Simulation summary

We ran DFT (r2SCAN) on θ-Al2O3 (C2/m) and found that its heat of formation is -3.29 eV per atom. In the lab, Al2O3 (R-3c) shows a formation enthalpy of -1675 kJ/mol (298.15 K).

We ran DFT (LDA) on tetragonal PbWO₄ (remark: doubtful: it includes the strain energy of another functional's geometry) and found that its heat of formation is -2.20 eV per atom. In the lab, PbWO4 (I41/a) shows a formation enthalpy of -1122 kJ/mol (298 K).